Simulation summary

Crystal	Symmetry	Case	Functional	Result	measured
Pd₄Mo	No. 166	+1.5% biaxial strain in the (0001) plane	HSE06 hybrid DFT	density of states within about 0.2 eV of the Fermi level 0.825 states/eV per atom; energy relative to the unstrained cell 8.063 meV/atom; mean in-plane stress, positive in tension 5.435 GPa	-
Sn₈RhRu₃	No. 89	-	rev-vdW-DF2	density of states within about 0.4 eV of the Fermi level 0.560 states/eV per atom	-
AgLiO	No. 216	-	HSE06 hybrid DFT	theoretical band gap 0.2 eV	-
CdMg3Te4	Pmm2	-	r2SCAN meta-GGA	mean electron mass 0.18 m_e	-
RbCeS2	R-3m	+2.4% uniaxial strain along [1-100]	optB86b-vdW	net moment 0.2 μB/atom	-
Sn₂Pb₃MgS₆	No. 12	at 4 GPa	HSE06 hybrid DFT	volume 23 Å³/atom	-
CuNi₄W	No. 216	-	TM	energy of formation 0.1 eV/atom	-
Pt₃LuB	No. 99	-	PET-OMAD-S (machine-learned potential)	elastic constant C44 38.56 GPa; Poisson's ratio (Hill average) 0.377; longitudinal speed of sound in a polycrystal 3.919 km/s; transverse speed of sound in a polycrystal 1.742 km/s; elastic Debye temperature 235.9 K	-
Al₂Pt₂LaB	No. 123	-	DFT (PBEsol)	volume 17 Å³/atom	-
RbKAgRhH6	P3m1	-	DFT (PBEsol)	elastic constant C11 32.58 GPa; elastic constant C12 13.61 GPa; elastic constant C13 1.15 GPa; elastic constant C33 138.3 GPa; elastic constant C44 -2.34 GPa	-
GaCd₂LiS₄	No. 121	-	HSE06 hybrid DFT	volume 23 Å³/atom	-
In₂Sc₃Lu₂N₇	No. 160	-	r²SCAN+D3(BJ)+SOC	mean electron mass 0.47 m_e	-
CdCu₄Sc	No. 216	-1.2% biaxial strain in the (110) plane	HSE06 hybrid DFT	density of states within about 0.2 eV of the Fermi level 0.382 states/eV per atom; energy relative to the unstrained cell 2.843 meV/atom; mean in-plane stress, positive in tension -2.597 GPa	-
B11 TiAg	P4/nmm	+0.8% uniaxial strain along [110]	DFT (PBEsol)	volume 17 Å³/atom	unstrained TiAg (P4/mmm): volume = 17.17 Å³/atom (diffraction)
Al₂GaBP₄	No. 156	-	DFT (PBEsol)	lowest optical phonon at the zone centre (negative if imaginary) 72.12 cm⁻¹	-
BeLi₂SiTe₄	No. 82	at 4 GPa	HISS	theoretical smallest direct gap 2.574 eV	-